Simulation summary

| Formula | Symmetry | Case | Method | Volume [Å³/atom] | expt. |
|---|---|---|---|---|---|
| IrPt3GeSi3 | Pm | - | optB88-vdW | 15.8 | - |
| Mg6SeTe5 | Cmmm, #65 | +1.6% (001) biaxial strain | PBEsol | 25.5 | - |
| tantalum germanide (Ta5Ge3) | I4/mcm, #140 | uniaxial strain ε = +0.5% along [110] | PET-OMat-S (machine-learned potential) | 16.8 | - |
| TiMo3CN3 | P3m1, #156 | +1.6% (0001) biaxial strain | r²SCAN | 10.3 | - |
| InNbO4 | Cmmm | at 15 GPa | PBEsol | 11.5 | InNbO4 (P2/c) at ambient pressure: volume = 11.96 Å³/atom (diffraction) |
| ZnPbS2 | P4/nmm | at 2 GPa | rev-vdW-DF2 | 23.6 | - |
| copper indium gallium sulfide (CuIn4GaS8) | F-43m, #216 | +1% (111) biaxial strain | PBE | 22.2 | - |
| tantalum niobium nitride (TaNb2N3) | Immm, #71 | - | PBEsol | 10.5 | - |
| sodium strontium indium phosphide (NaSrIn3P4) | P-43m, #215 | +1% (001) biaxial strain | PET-OMAD-S+D3(BJ) (machine-learned potential) | 26.5 | - |
| In3PAs2 | Imm2, #44 | - | RPBE | 29.9 | - |
| calcium boride (CaB6) | Pm-3m, #221 | uniaxial strain ε = -0.75% along [001] | LDA | 9.7 | unstrained CaB6 (Pm-3m): volume = 10.17 Å³/atom (diffraction) |
| yttrium aluminum silicide (YAl2Si2) | P-3m1, #164 | under 8 GPa pressure | SevenNet-0 (machine-learned potential) | 18.5 | YAl2Si2 (P-3m1) at ambient pressure: volume = 20.06 Å³/atom (diffraction) |
| Mn2Fe2N | Cmmm | -0.75% uniaxial strain along [001] | PET-OMat-S (machine-learned potential) | 10.3 | - |
| BiSbTe | P3m1, #156 | uniaxial strain ε = +1.5% along [1-100] | PBEsol | 32.3 | - |
| bcc K | - | - | vdW-DF | 65.1 | volume = 71.77 Å³/atom (66 K, diffraction) |
| intermetallic SmMn4Sn6 | C2, #5 | - | PBE | 20.8 | - |
| intermetallic Ni3Cu3InSn | Pmm2, #25 | - | r²SCAN | 15.0 | - |
| B1 LiCl | - | +1.6% (110) biaxial strain | PET-OMAD-S (machine-learned potential) | 16.6 | unstrained LiCl (Fm-3m): volume = 17.00 Å³/atom (diffraction) |
| cesium tin lead chloride (Cs2SnPbCl6) | P4/mmm, #123 | +1% (001) biaxial strain | PET-MAD-S 1.6+D3(BJ) (machine-learned potential) | 35.5 | - |
| lead tungsten oxide (Pb2WO5) | Pnma, #62 | - | PBEsol | 14.2 | - |
| ZrNiCu | P-62m | - | r²SCAN | 14.8 | - |
| calcium titanium oxide (CaTiO3) | Amm2, #38 | - | rev-vdW-DF2 | 11.7 | CaTiO3 (Pnma): volume = 11.17 Å³/atom (diffraction) |
| lead cadmium telluride (PbCdTe2) | P3m1, #156 | under 0.5 GPa pressure | LDA | 37.1 | - |
| fluorite-type NiSi2 | - | - | r²SCAN | 13.0 | volume = 13.17 Å³/atom (diffraction) |
| platinum iridium germanide (PtIrGe2) | Pmc21, #26 | +1.6% (001) biaxial strain | PET-OMat-S (machine-learned potential) | 16.7 | - |
| tantalum tungsten oxide (TaW2O8) | Amm2, #38 | uniaxial strain ε = +1.6% along [010] | PET-OMat-S (machine-learned potential) | 12.3 | - |
| ordered In0.8Al0.2Sb | Imm2, #44 | under 1.5 GPa pressure | PBEsol+D3(BJ) | 31.9 | - |
| GaAlNP | P3m1, #156 | - | PET-OMat-S (machine-learned potential) | 15.4 | - |
| monoclinic ZrO2 | P21/c, #14 | - | WC | 11.7 | volume = 11.70 Å³/atom (diffraction) |
| Ga3B2P3Sb2 | R3m, #160 | under 8 GPa pressure | PBE | 18.3 | - |
| SiC | Cm, #8 | - | RPBE+D3 | 10.6 | SiC (R3m): volume = 10.33 Å³/atom (diffraction) |
| R8 Si | - | - | r²SCAN | 18.2 | Si (Fd-3m): volume = 20.02 Å³/atom (298 K, diffraction) |